| compound | symmetry | system | observed | method | result |
|---|---|---|---|---|---|
| Al₄CoGd | Cmcm, orthorhombic | - | - | DFT-r2SCAN | shear elastic modulus 67 GPa; E 163 GPa |
| ZnInAlS4 | P3m1 | no spin | - | DFT-r2SCAN | density 3.72 g/cm3; cohesive energy per atom 3.68 eV/atom |
| In₂Co | Fm3̄m, cubic | - | - | DFT-r2SCAN | formation enthalpy 0.13 eV/atom |
| BiRbO₂(010) | C2/c, monoclinic | - | - | DFT-r2SCAN | surface energy per unit area 0.18 J/m² |
| InBiSeS₂ | Pnma, orthorhombic | - | - | DFT-r2SCAN | bulk modulus B 29 GPa |
| SrBa₂O₃(103) | Immm, orthorhombic | - | - | DFT-r2SCAN | surface energy per unit area 0.45 J/m² |
| anti-Ruddlesden-Popper Ba4Sb2O | I4/mmm | - | - | DFT-r2SCAN | density 5.26 g/cm3; formation energy ΔEcp relative to the most competing phases -56 meV atom⁻¹; cohesive energy per atom 4.08 eV/atom |
| thallium(I) sulfide | P3̄m1, trigonal | - | Tl2S (R-3): density = 8.39 g/cm³ (298 K), cohesive energy = 2.52 eV per atom (heats of formation) | DFT-r2SCAN | density 7.64 g/cm3; cohesive energy per atom 2.80 eV/atom; DOS at EF 0.016 per eV per atom |
| Au₂Ti | I4/mmm, tetragonal | - | - | DFT-r2SCAN | magnetic moment 0.00 Bohr magnetons per atom |
| U₂Ca₃Na₆O₁₂ | C2, monoclinic | - | - | DFT-r2SCAN | V/N 14.2 A^3/atom |
| karrooite (magnesium dititanate) | - | - | - | the RPA on formation and cohesion (on r²SCAN's orbitals) | RPA cohesive energy 6.05 eV/atom |
| Ni₇Zr₂ | C2/m, monoclinic | - | formation enthalpy = -366 kJ/mol (by direct synthesis calorimetry) | DFT-r2SCAN | formation enthalpy -0.40 eV/atom |
| LiPN2 | I-42d | - | - | derived from r²SCAN and from AFQMC on cohesion (with the RPA's size correction) | cohesive energy density (CED) by auxiliary-field QMC 0.4997 eV/Å³ |
| GaFe₃Mg₂ | P6₃/mmc, hexagonal | - | - | DFT-r2SCAN | formation enthalpy 0.02 eV/atom |
| In₂Ba₃O₆(001) | I4/mmm, tetragonal | - | - | DFT-r2SCAN | surface energy per unit area 0.67 J/m² |
| TiGe(210) | Pnma, orthorhombic | - | - | DFT-r2SCAN | surface energy per unit area 1.13 J/m² |
| Zn₅Mn₂ | C2/c, monoclinic | - | - | DFT-r2SCAN | magnetic moment 0.00 Bohr magnetons per atom |
| OsMo₂Ta₃ | P3̄m1, trigonal | double counting: fixed, bands: r2scan, kelvin: 600 | - | r²SCAN+DMFT at 600 K with a fixed double counting | spectral weight on magnetic ions normalised to the total at the poorer edge of the DMFT energy gap, assigned 0 if there is no gap or a broad band sets it 0.00 % |
| In₂BaP₂ | P2₁/m, monoclinic | - | - | DFT-r2SCAN | r2SCAN high-frequency relative permittivity 10.84 |
| B3 beryllium selenide | - | - | - | DFT-r2SCAN | shear elastic modulus 57 GPa; E 138 GPa |
| NdVO3 | P21/m | - | NdVO3 (perovskite, Pnma): density = 6.868 g/cm³ (from unit-cell volume) | r²SCAN+U | density 6.79 g/cm3; formation energy ΔEcp relative to the most competing phases -106 meV atom⁻¹ |
| Fe₂CaNaSi₄O₁₂ | P1, triclinic | - | - | r²SCAN+U | shear elastic modulus 65 GPa; E 164 GPa |
| ZnMg₃S₄ | P4̄3m, cubic | - | - | DFT-r2SCAN | density 2.53 g/cm3; formation energy ΔEcp relative to the most competing phases 35 meV atom⁻¹; cohesive energy per atom 3.77 eV/atom |
| kesterite SnZnAg₂Te₄ | - | - | - | HSE06, with r²SCAN's spin-orbit correction | calculated band-gap energy (Eg) in the PV cell 0.72 eV |
| HfTiP | Pnma | - | - | DFT-r2SCAN | V/N 16.1 A^3/atom |
| CdAsP | C2, monoclinic | - | - | r²SCAN+rVV10 | calculated Eg^dir 1.38 eV |
| SrAl2As2O7 | R-3 | (0001) surface | - | DFT-r2SCAN | ionization energy 4.81 eV |
| SiPN₃ | Pmn2₁, orthorhombic | - | - | DFT-r2SCAN | bulk modulus B 151 GPa |
| Al₆FeSi₂ | P6̄2m, hexagonal | - | - | r²SCAN+DMFT at 600 K with a fixed double counting, paramagnetic | Eg (DMFT, paramagnetic) 0.0 eV; mass enhancement m*/m from DFT+DMFT 1.19; linear specific-heat coefficient γ (DMFT, per f.u.) 7.5 mJ/(mol K²); largest instantaneous local magnetic moment along one axis from DMFT 1.59 μB; largest screened local moment along one axis from paramagnetic DMFT 0.26 μB |
| BeCoRe(110) | Imma, orthorhombic | - | - | DFT-r2SCAN | surface energy per unit area 3.39 J/m² |
| GaLi₅F₈ | Cmmm, orthorhombic | - | - | DFT-r2SCAN | shear elastic modulus 27 GPa; E 68 GPa |
| SnGa₄Sb₂Se | I4̄, tetragonal | - | - | r²SCAN+rVV10 | V/N 27.5 A^3/atom |